- Ac1 Mn1 N2 in No. 5: DFT-r2SCAN shear modulus 64 GPa, Young's modulus 164 GPa
- Nb2 S4 V1 in No. 58: DFT-r2SCAN shear modulus 77 GPa, Young's modulus 184 GPa
- CuCr2O4 (copper chromite) in No. 141: r2SCAN+U shear modulus 83 GPa, Young's modulus 216 GPa
- Mn12 N5 Ti12 in No. 216: DFT-r2SCAN shear modulus 108 GPa, Young's modulus 246 GPa
- Fe2 Na1 O6 Sb1 in No. 57: r2SCAN+U shear modulus 68 GPa, Young's modulus 177 GPa
- Li2 O6 Tc1 W1 in No. 146: r2SCAN+U shear modulus 103 GPa, Young's modulus 253 GPa
- Cu2 In2 Mn1 O16 V4 in No. 12: r2SCAN+U shear modulus 45 GPa, Young's modulus 120 GPa
- calcite-type vanadium borate: r2SCAN+U shear modulus 96 GPa, Young's modulus 250 GPa
- Ga1 Mn3 Ti4 in No. 229: DFT-PBEsol shear modulus 77 GPa, Young's modulus 201 GPa
- Bi2 Ga1 Li3 in No. 72: r2SCAN+rVV10 shear modulus 17 GPa, Young's modulus 42 GPa
- Zr4Sb3 in I-43d: DFT-r2SCAN shear modulus 60 GPa, Young's modulus 152 GPa
- Mn2 O6 W1 in No. 150: r2SCAN+U shear modulus 49 GPa, Young's modulus 133 GPa
- Li1 O4 V2 in No. 74: r2SCAN+U shear modulus 67 GPa, Young's modulus 170 GPa
- orthorhombic zirconium(IV) nitride: DFT-r2SCAN shear modulus 97 GPa, Young's modulus 250 GPa; vs measured: Zr3N4 (Pnma): Young's modulus = 171.5 GPa (film, mean of five paired hardness and modulus readings)
- Y2Ti2O7 (yttrium dititanate) in No. 12: DFT-PBEsol shear modulus 37 GPa, Young's modulus 101 GPa
- Al4 Co1 Fe3 in No. 123: DFT-r2SCAN shear modulus 99 GPa, Young's modulus 242 GPa
- Ga1 In2 Mn1 O6 in No. 187: r2SCAN+U shear modulus 75 GPa, Young's modulus 200 GPa
- Mn3 Sc2 Si3 Ti1 in No. 38: DFT-r2SCAN shear modulus 75 GPa, Young's modulus 179 GPa
- Fe1 Mo2 Ni3 Si3 in No. 62: DFT-r2SCAN shear modulus 93 GPa, Young's modulus 244 GPa
- Mo2 Ti5 in No. 166: DFT-r2SCAN shear modulus 32 GPa, Young's modulus 88 GPa
- As1 Li1 Mn1 in No. 129: r2SCAN+rVV10 shear modulus 33 GPa, Young's modulus 78 GPa
- B3 Mn4 N1 in No. 187: DFT-r2SCAN shear modulus 154 GPa, Young's modulus 380 GPa
- Ba1 Hg1 Na1 Sb1 in No. 129: DFT-r2SCAN shear modulus 20 GPa, Young's modulus 48 GPa
- Sc1 Te12 Ti9 in No. 12: DFT-PBEsol shear modulus 40 GPa, Young's modulus 100 GPa
- MgSO3·5H2O in No. 1: r2SCAN+rVV10 shear modulus 19 GPa, Young's modulus 49 GPa
- Be6 P2 S1 Si1 in No. 115: r2SCAN+rVV10 shear modulus 79 GPa, Young's modulus 186 GPa
- ZrMo2O8 (zirconium molybdate) in No. 15: DFT-r2SCAN shear modulus 46 GPa, Young's modulus 120 GPa
- Co3 Mo4 Si5 in No. 38: DFT-r2SCAN shear modulus 139 GPa, Young's modulus 355 GPa
- Li2Ti3Bi2Te2 in P-3m1: DFT-r2SCAN shear modulus 27 GPa, Young's modulus 68 GPa
- nickel orthosilicate olivine: DFT-r2SCAN shear modulus 80 GPa, Young's modulus 206 GPa; vs measured: shear modulus = 79.5 GPa (Brillouin spectroscopy)
- Mg1 Mn1 O2 in No. 166: DFT-r2SCAN shear modulus 89 GPa, Young's modulus 227 GPa
- LiCoRuO4 in Imma: DFT-r2SCAN shear modulus 58 GPa, Young's modulus 155 GPa